Q: What does GFN1-xTB (tight binding) give for ordered Ge₀.₉₃₇₅Si₀.₀₆₂₅ in Pm, no. 6 (-4.5% uniaxial strain parallel to [010])?
A: The computed bandgap energy is 0.00 eV.

Task: estimate the DFT (PBE) result for Hf2VTiO8 in Pmm2.
Answer: computed bandgap energy 0.00 eV

Task: estimate the DFT (PBE) result for Al₅InN₆ in P3̄m1, no. 164.
Answer: computed bandgap energy 3.21 eV

Task: estimate the GW (G₀W₀@PBE) result for lithium gallium disulfide in P3̄m1, no. 164 (biaxial ε_∥ = +1.5%, (0001) plane).
Answer: computed bandgap energy 2.53 eV
As measured, unstrained LiGaS2 (Pna21) has a band gap of 4.15 eV.

Q: What does DFT (PBEsol) give for an isolated sheet of InSbSe₃ (constrained to the BiSbSe₃ lattice)?
A: The computed bandgap energy is 0.61 eV.

Task: estimate the WC result for AlInGa₂Sb₄ in P222, no. 16.
Answer: computed bandgap energy 0.00 eV

Task: estimate the DFT (PBEsol) result for CaZn₃O₄ in Amm2, no. 38 (biaxial ε_∥ = -1%, (010) plane).
Answer: computed bandgap energy 1.26 eV

Task: estimate the r2SCAN meta-GGA result for CsK in Pm-3m.
Answer: computed bandgap energy 0.00 eV

Q: What does SCAN give for Mg₂AsI in R3m, no. 160 (-1.5% uniaxial strain parallel to [112̄0])?
A: The computed bandgap energy is 1.14 eV.

Task: estimate the HSE06 hybrid DFT result for LaOH in Fddd.
Answer: computed bandgap energy 3.25 eV

Task: estimate the mBJ result for Ga₂Al₂AsSb₃ in R3m, no. 160 (-2.25% axial strain along [0001] at fixed cross-section).
Answer: computed bandgap energy 0.98 eV

Q: What does B3LYP give for spinel cadmium indium selenide in Fd3̄m, no. 227 (remark: doubtful: the step to a band edge, which was taken from another method's bands, may not hold here)?
A: The computed bandgap energy is 1.16 eV.
Experimentally, CdIn2Se4 (α) has a band gap of 1.51 eV (300 K, indirect, unpolarized, absorption).

Q: What does SCAN give for Cs2N2O3S3 in Pm?
A: The computed bandgap energy is 1.29 eV.

Q: What does mBJ give for AgLiS in Cmcm, no. 63 (biaxial ε_∥ = +1%, (010) plane)?
A: The computed bandgap energy is 2.17 eV.

Task: estimate the DFT (PBEsol) result for cubic perovskite lead metastannate in Pm3̄m, no. 221 (-1% uniaxial strain parallel to [001]).
Answer: computed bandgap energy 1.42 eV
Experimentally, unstrained PbSnO3 (Fd-3m) has a band gap of 2.8 eV (powder, UV-vis diffuse reflectance).

Task: estimate the DFT (PBE) result for CsRbSnF6 in P3m1.
Answer: computed bandgap energy 5.25 eV